DFT results

Calculations on Cd3GaIn2S3Sb3 [#8] with PBEsol yield a V/N of 28.7 Å^3/atom. With r2SCAN, we obtain for Al2BeSeTe3 [#1] a V/N of 27.5 Å^3/atom. Calculations on CoIrLaTi2 [#63] with MACE-MPA-0 (machine-learned potential) yield a V/N of 19.0 Å^3/atom. Calculations on Pb4SSeTe2 [R-3m] with LDA yield a V/N of 28.8 Å^3/atom. With PBEsol+SOC, we obtain for AuBiSn [#216] a V/N of 26.6 Å^3/atom. With PET-OMAD-S (machine-learned potential), we obtain for Nb2Ru [#164] (at 2 GPa) a V/N of 15.9 Å^3/atom. With PBEsol, we obtain for Cd2MgS3 [#186] a V/N of 24.0 Å^3/atom. With PET-OMAD-S (machine-learned potential), we obtain for RuCuAl6 [Fm-3m] a V/N of 14.2 Å^3/atom. With PET-OMAD-S (machine-learned potential), we obtain for Al2Ga2InSb5 [#119] a V/N of 29.9 Å^3/atom. With optB88-vdW, we obtain for B2MoTa [#38] a V/N of 10.9 Å^3/atom. With r²SCAN+D3(BJ), we obtain for S6Sn2Zr [#148] a V/N of 23.2 Å^3/atom. With PBEsol, we obtain for trigonal F6Li2Zr a V/N of 11.1 Å^3/atom. When it is measured, the volume is 11.09 Å³/atom (diffraction). With SCAN, we obtain for Co2IrTi [#123] a V/N of 12.0 Å^3/atom. With OFR2, we obtain for tetragonal Ge2Mo a V/N of 14.9 Å^3/atom. When Ge2Mo (Pnma) is measured, the volume is 15.65 Å³/atom (diffraction). With vdW-DF3-opt1, we obtain for Ir2ZnZr [#123] (+0.75% biaxial strain in the (110) plane) a V/N of 15.5 Å^3/atom. With PET-MAD-S 1.6+D3(BJ) (machine-learned potential), we obtain for CaMgO2 [Pmmn] a V/N of 11.4 Å^3/atom. Calculations on Al2Co3Nb [#123] (at 10 GPa) with HSEsol yield a V/N of 11.2 Å^3/atom. With BEEF-vdW, we obtain for Ga2O3 [R3m] a V/N of 10.7 Å^3/atom. Measurements on Ga2O3 (C2/m) find a volume of 10.44 Å³/atom (273 K, diffraction). Calculations on HfPdAgZn [F-43m] with PBEsol yield a V/N of 16.3 Å^3/atom. Calculations on ilmenite-type ZnTiO3 [R-3] (+1.2% biaxial strain in the (0001) plane) with PBEsol yield a V/N of 10.4 Å^3/atom. Calculations on BrH4ILiNaO2 [#6] (at 2 GPa) with PBEsol+D3(BJ) yield a V/N of 13.3 Å^3/atom. Calculations on F2NbO8TaZr2 [#3] (+1.5% biaxial strain in the (001) plane) with PBEsol yield a V/N of 13.4 Å^3/atom. With TM, we obtain for Hg3Be3Se4Te2 [P3m1] a V/N of 24.2 Å^3/atom. Calculations on C6Si5Ti [#156] with PET-OMAD-S (machine-learned potential) yield a V/N of 10.8 Å^3/atom.